When Ca2MnNi6 (space group Imm2) is calculated with r²SCAN, the largest atomic moment is 4.19 μB, the magnetisation is 0.62 T, the size of the spin polarisation at Fermi level is 67 % and the lead of parallel spins over the best other order is 27.2 meV per magnetic atom.

When Ni3Gd2B3C2 (space group No. 129) is calculated with r²SCAN (remark: the magnetic order is undecided), the largest atomic moment is 6.94 μB, the magnetisation is 1.46 T, the size of the spin polarisation at Fermi level is 7 % and the lead of parallel spins over the best other order is 2 meV per magnetic atom.

When CrV2O4 (space group I41md) is calculated with r²SCAN, the largest atomic moment is 2.37 μB and the magnetisation is 0.00 T.

We ran r²SCAN on CuSrO2 (space group No. 63) and found that its largest atomic moment is 0.50 μB, its magnetisation is 0.00 T and its lead of parallel spins over the best other order is -87 meV per magnetic atom.

We ran PBE on LiMnPO4 (space group Cmcm) and found that its largest atomic moment is 4.12 μB, its magnetisation is 0.00 T and its lead of parallel spins over the best other order is -42 meV per magnetic atom. Measurements on LiMnPO4 (olivine, Pnma) find an ordered moment of 4.29 μB (for Mn).

We ran r2SCAN+U on NiZnLiF6 (space group No. 35) (remark: the magnetic order is undecided) and found that its largest atomic moment is 1.73 μB, its magnetisation is 0.00 T and its lead of parallel spins over the best other order is -1 meV per magnetic atom.

We ran r2SCAN+U on AlFeBO4 (space group No. 62) and found that its largest atomic moment is 3.45 μB, its magnetisation is 0.00 T and its lead of parallel spins over the best other order is -11 meV per magnetic atom.

When CoBaO2 (space group No. 152) is calculated with r2SCAN+U+rVV10, the largest atomic moment is 2.37 μB, the magnetisation is 0.00 T and the lead of parallel spins over the best other order is -76 meV per magnetic atom.

We ran r2SCAN+U on Mn9O10 (space group No. 3) and found that its largest atomic moment is 4.03 μB, its magnetisation is 0.00 T and its lead of parallel spins over the best other order is -103 meV per magnetic atom.

We ran r2SCAN+U+rVV10 on TiCrO3 (space group No. 73) and found that its largest atomic moment is 2.51 μB, its magnetisation is 0.89 T and its lead of parallel spins over the best other order is 9.7 meV per magnetic atom.

We ran r2SCAN+U on Cr2FeLiO7 (space group No. 5) and found that its largest atomic moment is 3.93 μB, its magnetisation is 0.28 T and its lead of parallel spins over the best other order is -48.1 meV per magnetic atom.

We ran r²SCAN on MnKH3 (space group No. 63) and found that its largest atomic moment is 3.31 μB, its magnetisation is 0.00 T and its lead of parallel spins over the best other order is -179 meV per magnetic atom.

When Cs3Mo2Cl9 (space group R3m) is calculated with PBE, the largest atomic moment is 1.38 μB, the magnetisation is 0.00 T and the lead of parallel spins over the best other order is -127 meV per magnetic atom.

We ran r²SCAN on IrNiCo2Fe4 (space group No. 123) and found that its largest atomic moment is 3.17 μB, its magnetisation is 2.15 T, its size of the spin polarisation at Fermi level is 70 % and its lead of parallel spins over the best other order is 180.5 meV per magnetic atom.

When FeNiY2O6 (space group No. 14) is calculated with r2SCAN+U (remark: the magnetic order is undecided), the largest atomic moment is 3.91 μB, the magnetisation is 0.00 T and the lead of parallel spins over the best other order is -45 meV per magnetic atom.

We ran r²SCAN on ThGdCe6 (space group No. 107) and found that its largest atomic moment is 7.40 μB, its magnetisation is 0.37 T and its size of the spin polarisation at Fermi level is 3 %.

When MoF3 (space group R-3) is calculated with r2SCAN+U, the largest atomic moment is 1.78 μB, the magnetisation is 0.00 T and the lead of parallel spins over the best other order is -1 meV per magnetic atom. Experiment gives MoF3 (distorted ReO3 type, R-3c) an ordered moment of 3 μB (for Mo).

When PdCl3 (space group Immm) is calculated with r2SCAN+rVV10 (remark: the magnetic order is undecided), the largest atomic moment is 0.18 μB, the magnetisation is 0.02 T and the lead of parallel spins over the best other order is 1 meV per magnetic atom.

When Rb3GdO3 (space group Cmcm) is calculated with r²SCAN, the largest atomic moment is 6.78 μB, the magnetisation is 0.00 T and the lead of parallel spins over the best other order is -2 meV per magnetic atom.

We ran r2SCAN+U on VKBr3 (space group No. 194) and found that its largest atomic moment is 2.55 μB, its magnetisation is 0.00 T and its lead of parallel spins over the best other order is -85 meV per magnetic atom.

When Fe4CdCuO8 (space group No. 8) is calculated with r²SCAN, the largest atomic moment is 3.81 μB, the magnetisation is 0.00 T and the lead of parallel spins over the best other order is -140 meV per magnetic atom.

When ScLaGe (space group No. 139) is calculated with r²SCAN, the largest atomic moment is 0.26 μB, the magnetisation is 0.15 T and the size of the spin polarisation at Fermi level is 61 %.

We ran r2SCAN+U on FeCO3 (space group No. 15) and found that its largest atomic moment is 3.50 μB, its magnetisation is 0.00 T and its lead of parallel spins over the best other order is -6 meV per magnetic atom. Experiment gives FeCO3 (calcite type, R-3c) an ordered moment of 5 μB (for Fe, neutron diffraction).

We ran r²SCAN on Fe8V4Y (space group No. 139) and found that its largest atomic moment is 2.57 μB, its magnetisation is 0.73 T and its size of the spin polarisation at Fermi level is 46 %.

When EuCoAl3Si (space group Cmcm) is calculated with r²SCAN, the largest atomic moment is 6.64 μB, the magnetisation is 0.00 T, the size of the spin polarisation at Fermi level is 0.0 % and the lead of parallel spins over the best other order is -40.6 meV per magnetic atom.

We ran r2SCAN+rVV10 on Tl4Cu2Fe4O9 (space group P-1) and found that its largest atomic moment is 3.52 μB, its magnetisation is 0.00 T and its lead of parallel spins over the best other order is -391 meV per magnetic atom.

When FeSb (space group No. 63) is calculated with r²SCAN, the largest atomic moment is 2.52 μB, the magnetisation is 0.00 T and the size of the spin polarisation at Fermi level is 0.0 %.

When Ni5Ba5F29 (space group No. 1) is calculated with r2SCAN+U (remark: the magnetic order is undecided), the largest atomic moment is 0.88 μB, the magnetisation is 0.02 T and the lead of parallel spins over the best other order is 0.0 meV per magnetic atom.

We ran r²SCAN on Mo3Mn3B8 (space group Pmm2) (remark: the magnetic order is undecided) and found that its largest atomic moment is 2.49 μB, its magnetisation is 0.00 T, its size of the spin polarisation at Fermi level is 0.0 % and its lead of parallel spins over the best other order is -1 meV per magnetic atom.

When V5Mg4O9 (space group No. 12) is calculated with r2SCAN+U, the largest atomic moment is 2.19 μB, the magnetisation is 0.00 T and the lead of parallel spins over the best other order is -247 meV per magnetic atom.

When V2RbHSe2 (space group No. 123) is calculated with r²SCAN, the largest atomic moment is 1.74 μB, the magnetisation is 0.00 T and the lead of parallel spins over the best other order is -367.8 meV per magnetic atom.

We ran r²SCAN on MnReGe3 (space group No. 116) and found that its largest atomic moment is 2.70 μB, its magnetisation is 0.30 T, its size of the spin polarisation at Fermi level is 100 % and its lead of parallel spins over the best other order is 141 meV per magnetic atom.